{"formula": "orthorhombic MgHg2ZnTe4", "sg": "Pmm2", "case": "ε_[001] = -3%, uniaxial", "xc": "B3LYP", "calculated smallest direct gap [eV]": 1.441}
{"formula": "monoclinic Cu2SiS3", "sg": "Cc", "observed": "band gap 2.56 eV (powder)", "xc": "r²SCAN0", "calculated smallest direct gap [eV]": 3.595}
{"formula": "orthorhombic Sr2SiS4", "sg": "Ama2", "observed": "Sr2SiS4 (monoclinic P21/m): band gap 4.35 eV (powder, diffuse reflectance)", "xc": "DSH", "calculated smallest direct gap [eV]": 5.166}
{"formula": "cubic SiCl4", "sg": "I-43m", "case": "at 1.5 gigapascals", "xc": "PBEsol+D3(BJ)", "calculated smallest direct gap [eV]": 5.538}
{"formula": "face-centered cubic Ar", "case": "at 2 gigapascals", "observed": "Ar (Fm-3m) at ambient pressure: band gap 14.16 eV (limit of the j=3/2 exciton series)", "xc": "HSE06+D3", "calculated smallest direct gap [eV]": 10.61}
{"formula": "rhombohedral Pb3CdSe4", "sg": "R-3m", "xc": "optB88-vdW", "calculated smallest direct gap [eV]": 0.424}
{"formula": "rhombohedral Zn2HfPbO6", "sg": "R3", "xc": "DD-r²SCANH", "calculated smallest direct gap [eV]": 2.937}
{"formula": "Mg3CdHgSeTe4", "sg": "Cm", "xc": "GW (G0W0 from r²SCAN)", "calculated smallest direct gap [eV]": 2.299}